Computed values

Crystal & Space group & Case & measured & Functional & Remark & Calculated E_gap [eV] \\
\hline
KCdGeO3F & #187 & on the lattice of KSrGeO3F & - & DFT (LDA) & - & 0.4 \\
Al2NP & #160 & at 8 GPa & - & PBEsol+D3(BJ) & - & 0.0 \\
Ba2SbTaO6 & #12 & - & - & B3LYP & - & 3.1 \\
CuSn2 & Fm-3m & - & - & v2-sregTM & - & 0.0 \\
Lu2Cu2SrPbS6 & #38 & -1.5% uniaxial strain along [100] & - & hybrid DFT (HSE06) & - & 2.6 \\
lanthanum copper oxytelluride & #129 & - & band gap = 2.4 eV (indirect) & DFT (LDA) & - & 1.1 \\
TaNb2WTe8 & #44 & - & - & DFT (LDA) & - & 0.0 \\
cadmium cyanamide & #122 & - & - & HSE06@PBE & - & 3.7 \\
LuScMn4C4 & #22 & - & - & r²SCAN+SOC & - & 0.0 \\
C12H4N4S3 & #33 & at 3 GPa & - & rVV10 & - & 1.0 \\
Rb2LaInTe4 & #10 & - & - & DFT (PBEsol) & doubtful: the gap is so narrow that the bands may be crossed or inverted & 0.1 \\
CrB2 & R-3m & +2.4% biaxial strain in the (10-10) plane & unstrained CrB2 (P6/mmm): band gap = 0 eV (a metal, no gap) & PBEsol+DMFT & - & 0.0 \\